Calculated properties

TiO2 (space group P3121), +1% uniaxial strain along [11-20], other dimensions held by mBJ (remark: doubtful) -> directionally averaged hole effective mass (harmonic mean) 2.323 m₀ [experiment: unstrained TiO2 (anatase, I41/amd): hole mass 0.8 m_e]
rock salt MgS by PBE+D3(BJ) -> volume 17.1 Å^3/atom [experiment: volume 17.61 Å³/atom (diffraction)]